Simulation summary

We ran GGA-PBEsol on Zn2SSe (Cm) and found that its unit cell dimension a is 14.40 angstrom, its lattice parameter b is 3.882 angstrom, its lattice parameter c is 6.722 angstrom, its mass density is 4.828 g/cm^3, its average nearest-neighbor distance is 2.355 angstrom and its ∠(a, c) of the conventional cell is 117.7 degrees.
When copper cadmium germanium selenide (I-42m, no. 121) is calculated with GGA-PBE, the unit cell dimension a is 5.835 angstrom, the lattice parameter c is 11.24 angstrom, the mass density is 5.451 g/cm^3 and the average nearest-neighbor distance is 2.467 angstrom. Experiment gives it a = 5.747 Å (α, stannite type) and a density of 5.45 g/cm³ (α, stannite type).
We ran PBE+D3(BJ) on W2Mo2S5Se3 (Pm) (+1.2% uniaxial strain along [100]) and found that its unit cell dimension a is 5.600 angstrom, its lattice parameter b is 3.192 angstrom, its lattice parameter c is 12.41 angstrom, its mass density is 7.159 g/cm^3, its average nearest-neighbor distance is 2.436 angstrom and its shortest Mo nearest-neighbour distance is 2.401 angstrom.
We ran GGA-PBE on MnFe3Ni4 (I4/mmm, no. 139) (+1.5% uniaxial strain along [001]) and found that its unit cell dimension a is 5.039 angstrom, its lattice parameter c is 7.216 angstrom, its mass density is 8.288 g/cm^3, its average nearest-neighbor distance is 2.520 angstrom, its shortest Mn nearest-neighbour distance is 2.520 angstrom and its distance from manganese to the furthest atom in its first coordination sphere is 2.535 angstrom.
We ran GGA-PBEsol on InLiH2F2 (R3m, no. 160) (at 8 GPa) and found that its unit cell dimension a is 3.793 angstrom, its lattice parameter c is 13.95 angstrom, its mass density is 4.638 g/cm^3 and its average nearest-neighbor distance is 1.849 angstrom.
We ran GGA-PBE on Ta5WC6 (Cmmm, no. 65) (-1.5% uniaxial strain along [001]) and found that its unit cell dimension a is 4.463 angstrom, its lattice parameter b is 13.42 angstrom, its lattice parameter c is 4.390 angstrom, its mass density is 14.66 g/cm^3, its average nearest-neighbor distance is 2.195 angstrom and its shortest W nearest-neighbour distance is 2.195 angstrom.
When Mn3AlC (Pm-3m, no. 221) is calculated with GGA-PBE, the unit cell dimension a is 3.803 angstrom, the mass density is 6.153 g/cm^3, the average nearest-neighbor distance is 2.059 angstrom, the shortest Al nearest-neighbour distance is 2.689 angstrom and the distance from aluminum to the furthest atom in its first coordination sphere is 2.689 angstrom. When it is measured, a = 3.869 Å (powder, X-ray diffraction).
We ran GGA-PBE on Cu2ZnSnS4 (I-4) and found that its unit cell dimension a is 5.470 angstrom, its lattice parameter c is 10.94 angstrom, its mass density is 4.460 g/cm^3, its average nearest-neighbor distance is 2.345 angstrom and its minimum distance from Sn to any other atom is 2.470 angstrom. In experiments on Cu2ZnSnS4 (I-4), a = 5.455, c = 10.85 Å and the density is 4.49 g/cm³ (tetragonal, directly measured density).